ordered Rb0.5K1.5CuAs in Pm, No. 6
functional: HSE06
calculated widest DOS gap near the Fermi level EF: 1.693 eV
calculated highest occupied to lowest unoccupied eigenvalue gap: 1.693 eV

CsMnCrF6 in P312, No. 149, neutral native Mn interstitial (Mn_i), simulation box of 27 atoms
functional: HSE06
calculated widest DOS gap near the Fermi level EF: 2.822 eV
calculated highest occupied to lowest unoccupied eigenvalue gap: 2.822 eV
net μ_spin per cell: 31 μB
maximum local spin moment: 4.638 μB

ordered InSe0.5S0.5 in P63mc, No. 186
functional: HISS
calculated widest DOS gap near the Fermi level EF: 1.769 eV
calculated highest occupied to lowest unoccupied eigenvalue gap: 1.769 eV

strontium thioaluminate in Cccm, No. 66, neutral Sr on the Al site (Sr_Al), simulation box of 28 atoms
functional: r2SCAN
calculated widest DOS gap near the Fermi level EF: 2.664 eV
calculated highest occupied to lowest unoccupied eigenvalue gap: 0.000 eV

SrSiO3 in P-1, Cr substituting for Si (site 3 of 3), 1 in 6
functional: AM05+U
calculated widest DOS gap near the Fermi level EF: 2.310 eV
calculated highest occupied to lowest unoccupied eigenvalue gap: 2.310 eV

RbScTl2I6 in R3, No. 146
functional: HSE06
calculated widest DOS gap near the Fermi level EF: 3.314 eV
calculated highest occupied to lowest unoccupied eigenvalue gap: 3.314 eV

V4O3F5 in Imm2, No. 44, Ti replacing vanadium (Ti_V) (next to 3 F and 3 O), 1 in every 12 substituted
functional: HISS
remark: doubtful: the cells may be in different spin or electronic states, so their differences needn't come from the stated change
calculated widest DOS gap near the Fermi level EF: 1.577 eV
calculated highest occupied to lowest unoccupied eigenvalue gap: 1.577 eV
maximum local spin moment: 2.403 μB

Rb2PdO2 in Cmc21, No. 36, Ba replacing Rb (Ba_Rb) (4-fold site), 1 in every 12 substituted
functional: PBEsol
calculated widest DOS gap near the Fermi level EF: 0.922 eV
calculated highest occupied to lowest unoccupied eigenvalue gap: 0.000 eV

SeO2 in Pmc21
functional: HSE06+D3(BJ)
calculated widest DOS gap near the Fermi level EF: 4.764 eV
calculated highest occupied to lowest unoccupied eigenvalue gap: 4.764 eV

strontium metatantalate in P4/mmm, No. 123, Nb replacing Ta (Nb_Ta), 1 in every 8 substituted
functional: HISS
calculated widest DOS gap near the Fermi level EF: 4.286 eV
calculated highest occupied to lowest unoccupied eigenvalue gap: 4.286 eV
measured: undoped SrTa2O6 (phase not stated): band gap = 4.4 eV (powder)

ilmenite cadmium metastannate in R-3, No. 148, Lu replacing Sn (Lu_Sn), 1 in every 8 substituted
functional: HSE06
calculated widest DOS gap near the Fermi level EF: 2.473 eV
calculated highest occupied to lowest unoccupied eigenvalue gap: 0.000 eV
net μ_spin per cell: 1 μB
maximum local spin moment: 0.099 μB
measured: undoped CdSnO3 (ilmenite, R-3): band gap = 3.07 eV

Mg2Cd3HgTe6 in P-4m2, No. 115
functional: DD-r²SCANH
calculated widest DOS gap near the Fermi level EF: 1.840 eV
calculated highest occupied to lowest unoccupied eigenvalue gap: 1.840 eV

cesium tetrachloropalladate(II) in P4/mmm, No. 123, Rb replacing Cs (Rb_Cs), x_Rb = 12.5%
functional: GW (G₀W₀@r²SCAN)
calculated widest DOS gap near the Fermi level EF: 4.699 eV
calculated highest occupied to lowest unoccupied eigenvalue gap: 4.699 eV

SrZrGeO5 in C2/c, No. 15, Bi replacing Zr (Bi_Zr), 1 in every 4 substituted
functional: HSE06
calculated widest DOS gap near the Fermi level EF: 2.462 eV
calculated highest occupied to lowest unoccupied eigenvalue gap: 1.234 eV
net μ_spin per cell: 1 μB
maximum local spin moment: 0.214 μB

tetragonal strontium tungstate, Ir replacing W (Ir_W), 1 in every 4 substituted
functional: PBE0
remark: doubtful
calculated widest DOS gap near the Fermi level EF: 2.542 eV

copper metasilicate in Pmma, No. 51
functional: M06-2X
remark: not the ground state; doubtful
calculated widest DOS gap near the Fermi level EF: 8.149 eV
measured: CuSiO3 (dehydrated dioptase, R-3): band gap = 3.52 eV (powder, 300 K, UV-VIS reflectance)

cadmium stannate in Pbam, No. 55, Ir replacing Cd (Ir_Cd), 1 in every 8 substituted
functional: HSE06
calculated widest DOS gap near the Fermi level EF: 0.807 eV
calculated highest occupied to lowest unoccupied eigenvalue gap: 0.000 eV

Ag4TeO4S in P213, No. 198, Si replacing S (Si_S), 1 in every 4 substituted
functional: HSE06
calculated widest DOS gap near the Fermi level EF: 1.249 eV
calculated highest occupied to lowest unoccupied eigenvalue gap: 0.000 eV

NbCoTe2 in P3m1
functional: GW (G₀W₀@HSE06)
calculated widest DOS gap near the Fermi level EF: 1.152 eV
calculated highest occupied to lowest unoccupied eigenvalue gap: 1.152 eV

zinc metasilicate in R3m, No. 160, N replacing O (N_O) (site 1 of 3), x_N = 8.33%
functional: HSE06
calculated widest DOS gap near the Fermi level EF: 2.475 eV
calculated highest occupied to lowest unoccupied eigenvalue gap: 2.475 eV
net μ_spin per cell: 1 μB
maximum local spin moment: 0.588 μB

α-cobalt dicyanamide, Se replacing N (Se_N) (next to 1 C), 1 in every 24 substituted
functional: HISS
calculated widest DOS gap near the Fermi level EF: 2.521 eV
calculated highest occupied to lowest unoccupied eigenvalue gap: 2.521 eV
net μ_spin per cell: 5 μB
maximum local spin moment: 1.321 μB

nickel(II) sulfate in Cmcm, No. 63, neutral native S interstitial (S_i), simulation box of 48 atoms
functional: PBEsol
remark: not the ground state; doubtful
calculated widest DOS gap near the Fermi level EF: 0.422 eV

ordered Sn0.5GeSi1.5N4 in R3m, No. 160, Sb replacing Ge (Sb_Ge) (4-fold site), 1 in every 4 substituted
functional: HSE06
calculated widest DOS gap near the Fermi level EF: 2.011 eV
calculated highest occupied to lowest unoccupied eigenvalue gap: 0.000 eV

aluminum monoxycarbide in R-3m, No. 166
functional: HSE06
calculated widest DOS gap near the Fermi level EF: 1.775 eV
calculated highest occupied to lowest unoccupied eigenvalue gap: 1.775 eV